DFT results

InGa5Al2Se8 (space group P3m1), -3% biaxial strain in the (0001) plane
functional: PBE+D3(BJ)
volume: 24.1 Å^3/atom

ordered Sn0.75Si0.25C (space group P-43m, no. 215), +1.6% biaxial strain in the (001) plane
functional: SevenNet-l3i5 (machine-learned potential)
volume: 14.9 Å^3/atom

PbFCl-type CaFCl, +1.2% biaxial strain in the (100) plane
functional: r²SCAN
volume: 17.4 Å^3/atom
measured: unstrained CaFCl (P4/nmm): volume 17.23 Å³/atom (diffraction)

ordered GaP0.8As0.2 (space group R3m, no. 160), +0.8% uniaxial strain along [1-100]
functional: GGA-PBEsol
volume: 20.7 Å^3/atom

InGa2Al2As5 (space group R3m, no. 160)
functional: GGA-PBE
volume: 25.0 Å^3/atom

ordered Cs0.5Rb0.5I4 (space group Pc, no. 7)
functional: PET-OMat-S (machine-learned potential)
volume: 52.2 Å^3/atom

Pb3ZrTi2O9 (space group Cmm2)
functional: PBE+U
volume: 13.8 Å^3/atom

TmCoSn (space group Pnma, no. 62)
functional: GGA-PBE
volume: 19.8 Å^3/atom

Sn3In (space group Pm-3m, no. 221)
functional: PET-MAD-S 1.6 (machine-learned potential)
volume: 26.9 Å^3/atom

AgAuS (space group Pnma, no. 62)
functional: GGA-PBEsol
volume: 19.9 Å^3/atom

NaScTi2O6 (space group P4/mmm, no. 123)
functional: GGA-PBEsol
volume: 11.0 Å^3/atom

Bi2TiAlO6 (space group Fm-3m)
functional: r²SCAN
volume: 11.4 Å^3/atom

TaNbSb2O10 (space group Pm, no. 6)
functional: PET-MAD-S 1.6 (machine-learned potential)
volume: 13.7 Å^3/atom

TaMo3S8 (space group P-6m2), -1% biaxial strain in the (0001) plane
functional: PBE+D3(BJ)
volume: 17.4 Å^3/atom

Ti2CSi (space group Pmmn, no. 59)
functional: GGA-PBE
volume: 13.3 Å^3/atom

Hf2Au3Ga3 (space group Amm2), -0.8% uniaxial strain along [001]
functional: GGA-PBEsol
volume: 17.1 Å^3/atom

Ba4As3 (space group I-43d, no. 220), -4.5% uniaxial strain along [001]
functional: GGA-PBEsol
volume: 33.1 Å^3/atom

Sr2TiN2Br2 (space group I4/mmm, no. 139), at 15 GPa
functional: GGA-PBE
volume: 17.0 Å^3/atom

D022 titanium trialuminide, at 1.5 GPa
functional: EAM (force field)
remark: doubtful: it relaxed to a cell whose proportions differ from the given one's by over 8%
volume: 16.5 Å^3/atom

rock-salt AgBr (space group Fm-3m)
functional: optB88-vdW
volume: 24.8 Å^3/atom
measured: volume 24.07 Å³/atom (diffraction)

AlB5Sb6 (space group P-62m, no. 189)
functional: rVV10
volume: 25.7 Å^3/atom

Nb3TiC2 (space group Cm)
functional: PET-OMat-S (machine-learned potential)
volume: 14.0 Å^3/atom

LiAg2Al (space group Fm-3m, no. 225)
functional: r2SCAN+D3(BJ)
volume: 15.0 Å^3/atom
measured: volume 15.74 Å³/atom (diffraction)

cubic perovskite cesium strontium fluoride
functional: LAK
volume: 21.7 Å^3/atom

HfFe5Sn2Ge2 (space group Cm)
functional: MACE-MPA-0 (machine-learned potential)
volume: 16.2 Å^3/atom

Ni3Sb (space group Pmmn)
functional: MACE-MPA-0 (machine-learned potential)
volume: 12.9 Å^3/atom
measured: volume 13.02 Å³/atom (diffraction)

bcc tantalum, +2.4% uniaxial strain along [110]
functional: GGA-PBE
volume: 18.4 Å^3/atom
measured: unstrained Ta (Im-3m): volume 18.01 Å³/atom (diffraction)

WMoN2 (space group P-3m1), +1% uniaxial strain along [0001]
functional: optB88-vdW
volume: 10.3 Å^3/atom

Hf3CN2 (space group P21/m), -2% biaxial strain in the (001) plane
functional: GGA-PBEsol
volume: 11.3 Å^3/atom

SrLi (space group Pm-3m)
functional: GGA-PBE
volume: 38.1 Å^3/atom

zinc tin nitride (space group Pm, no. 6)
functional: LDA
volume: 13.1 Å^3/atom

Sn5S3Se7 (space group Cm), +0.8% biaxial strain in the (010) plane
functional: PET-OMat-S+D3(BJ) (machine-learned potential)
volume: 25.2 Å^3/atom